DFT results

At the vdW-DF level, KBiTi₂O₆ [Pmm2] (remark: doubtful: it includes the strain energy of another functional's geometry) shows a formation energy of -2.73 eV per atom.
According to PBEsol+SOC, CeCuOSe [P4/nmm] has a density of states within about 0.2 eV of the Fermi energy of 1.479 states/eV per atom, a maximum local spin moment of 0.832 μB and a magnitude of the largest atomic orbital magnetic moment of 0.780 μB.
According to PBEsol, InAl₅AsSb₅ [P3m1] (under 3 GPa) has a softest optical mode frequency at q = 0 (negative if unstable) of 28.50 cm-1.
At the PET-OMAD-S (machine-learned potential) level, Sc₆InN₇ [I4/mmm] shows a formation energy of -1.76 eV per atom.
At the TM level, Si₂GeSn [R3̄m] shows a formation energy of 0.12 eV per atom.
At the SevenNet-l3i5 (machine-learned potential) level, Cd5HgO6 [C2/m] shows a softest optical mode frequency at q = 0 (negative if unstable) of 78.88 cm-1.
At the HSE06 level, Pb₃SnSTe₃ [R3m] shows a formation energy of -0.43 eV per atom.
According to SCAN+rVV10, inverse spinel Mg₂TiO₄ [Imma] has a volume of 10.6 Å^3/atom.
At the PBEsol level, CuZnGaSe₃ [Cm] shows a softest optical mode frequency at q = 0 (negative if unstable) of 57.26 cm-1, an average lattice thermal conductivity at 300 K of 9.358 W/mK and a Tr(κ_L)/3 at 300 K with zero isotopic mass variance of 9.533 W/mK.
At the r2SCAN level, LaZn₅P [P4/mmm] shows a formation energy of 0.02 eV per atom.
According to HSE06+D3(BJ), GeSbSe₃ [R3̄] has a calculated E_g of 0.39 eV.
At the SCAN+rVV10 level, IrRh2 [Immm] shows a volume of 13.5 Å^3/atom.
According to r2SCAN, SiO₂ [I4̄2d] (under uniaxial strain of +3% in the [110] direction) (remark: without LO-TO splitting) has an ω_max(Γ) of 1142 cm-1. Measurements on unstrained SiO2 (rutile (stishovite), P42/mnm) find a highest zone-centre phonon of 967 cm⁻¹ (Raman scattering).
At the WC level, B₃N₂As [I4̄m2] shows a calculated smallest direct gap of 0.984 eV.
According to r2SCAN+D3(BJ), HP1-SiS₂ [P2₁/c] (under uniaxial strain of +0.8% in the [010] direction) has a softest optical mode frequency at q = 0 (negative if unstable) of 83.47 cm-1.
At the LDA (VWN) level, Zn₂Al [Cmmm] shows a density of states within about 0.2 eV of the Fermi energy of 0.293 states/eV per atom.
At the r2SCAN+D3(BJ) level, Hf₃Se₄Te₂ [C2/m] (-3% equibiaxial strain in (100)) shows a first-shell Se bond distance (max.) of 2.675 Å and an out-of-plane strain ε_⊥ for the (100) orientation of 3.319 %.
According to PBEsol, ZrNbAl₄ [F4̄3m] has an electron-phonon resistivity at 300 K of 21.7 μΩ-cm.
At the PBEsol level, Y₂NbVO₈ [I4̄m2] shows an average electron effective mass of 1.33 m0.
According to HSE06, SrCaPd₂Ga₂ [P3̄m1] has a formation energy of -0.73 eV per atom.
According to r2SCAN, ScY₃Ag₂ [P4/mmm] (lattice parameters set to LaY₃Ag₂ values) has a mean nearest-neighbour (NN) spacing of 3.264 Å and a mean distance between the scandium site and the 12 closest atoms of 3.608 Å.
At the r2SCAN level, BaSrPt2O6 [Amm2] shows a mass per unit volume of 9.014 g/cm^3, a mean nearest-neighbour (NN) spacing of 2.145 Å, a unit-cell parameter a of 7.688 Å, a b-axis length of 3.238 Å, a unit-cell parameter c of 10.53 Å and a mean distance between the strontium site and the 8 closest atoms of 2.581 Å.
According to r2SCAN, Ga₃AlP₂Sb₂ [Cmm2] (under uniaxial strain of +3% in the [001] direction) has a volume of 24.7 Å^3/atom.
At the PBEsol level, NaPVO₄ [I4̄] (remark: doubtful: the cell is unstable against strain in DFT) shows a c11 of -363.2 GPa, a c12 of 512.6 GPa, a c13 of 37.45 GPa, a c33 of 49.08 GPa and a c44 of 10.83 GPa.
At the r2SCAN level, In₄BP₄As [I4̄m2] (under 1 GPa) (remark: without LO-TO splitting) shows an ω_max(Γ) of 585 cm-1.
According to r2SCAN, Na₂BaSiS₄ [I4̄2m] has a static dielectric constant κ of 9.4.
At the r2SCAN level, InGa₆P₇ [R3m] (remark: doubtful) shows an average electron effective mass of 0.21 m0.
According to r2SCAN, Rh3Cu [P4/mmm] (remark: without LO-TO splitting) has an ω_max(Γ) of 254 cm-1.
At the AM05 level, Ni3Si [P63/mmc] shows a volume of 10.3 Å^3/atom.
At the LDA level, Fe₂Si [P3̄m1] (+1% (0001) biaxial strain, out-of-plane dimension fixed) shows a density of states within about 0.2 eV of the Fermi energy of 0.688 states/eV per atom, a degree of spin polarisation around E_F of 32.67 %, a maximum local spin moment of 2.393 μB, a strain energy of 4.114 meV/atom and a ⟨σ_∥⟩ (tension positive) of 6.378 GPa.
At the PBEsol level, Nb [Fddd] (+0.75% biaxial strain in the (010) plane) shows a unit-cell parameter a of 2.753 Å, a b-axis length of 5.287 Å, a unit-cell parameter c of 9.855 Å, a mass per unit volume of 8.602 g/cm^3, a mean nearest-neighbour (NN) spacing of 2.753 Å and a shortest center-to-vertex distance in the Nb coordination polyhedron of 2.753 Å. Experimentally, unstrained Nb (bcc, Im-3m) has a density of 8.578 g/cm³ (single crystal).
At the mBEEF level, VHf2MoC4 [Pmmm] (remark: doubtful: it includes the strain energy of another functional's geometry) shows a formation energy of -0.50 eV per atom.